Computed values

formula	symmetry	case	method	remark	result	experimental value
FeMn2Ni2	C2/m	-	BEEF-vdW	doubtful: it includes the strain energy of another functional's geometry	mixing enthalpy with respect to R-3m Mn2Fe3 and R-3m Mn2Ni3 -34.80 meV atom⁻¹	-
NiPtRu2	R3m	-	SevenNet-0 (machine-learned potential)	without LO-TO splitting	maximum zone-center phonon frequency (no LO-TO splitting) 267 cm-1	-
Cu2CdGeS3Te	Cm	-	GGA-PBEsol	-	calculated direct band gap 0.145 eV	-
wurtzite-stannite Cu2ZnGeS4	Pmn21	-	r²SCAN	-	a 7.414 Å; cell length b 6.482 Å; c-axis lattice parameter 6.170 Å	a = 7.509, b = 6.479, c = 6.192 Å (powder, on the paper's own axes)
Sb4SeTe5	P2/m	-	r2SCAN+D3(BJ)	-	mean atomic volume 32 Å^3/atom	-
RbS4TlY2	P-6m2	(11-20) surface plane, film thickness 4.0 Å	r²SCAN	-	CBM depth below vacuum 2.3 eV	-
rhombohedral barium bismuthate	-	Se atom occupying an O lattice site, substituted fraction x = 1/18	r²SCAN	-	a 6.282 Å; c-axis lattice parameter 15.42 Å; average bond length at the dopant site (2 nearest neighbors) 2.723 Å; change in cell volume per atom 5.003 %	-
La3N2S	P-3m1	neutral interstitial C atom, 24-site supercell, all Δμ = 0 relative to the elemental phases	SevenNet-0 (machine-learned potential)	-	formation energy 1.0 eV	-
CN2Nb3	Immm	-	PET-OMat-S (machine-learned potential)	-	heat of formation -0.8 eV per atom	-
YMnFeGe2	-	(100) film, about 8 Å thick	PBEsol+DMFT	-	largest long-lived d-shell local moment in the paramagnetic state 3.102 μB; maximum instantaneous local moment of a d shell 3.333 μB	-
Ag2HfS6Ti2	P-31m	Mg atom occupying a Ti lattice site, doped with 16.7% magnesium	r²SCAN	-	a 6.164 Å; c-axis lattice parameter 6.476 Å; average bond length at the dopant site (6 nearest neighbors) 2.562 Å; change in cell volume per atom 0.897 %	-
InPt2Pu2	P4/mbm	-	r²SCAN	not the ground state	N(E) within ~0.4 eV of E_F 1.228 states/eV per atom; spin polarization near E_F 56.93 %; highest spin magnetic moment among all atomic sites 5.010 μB	-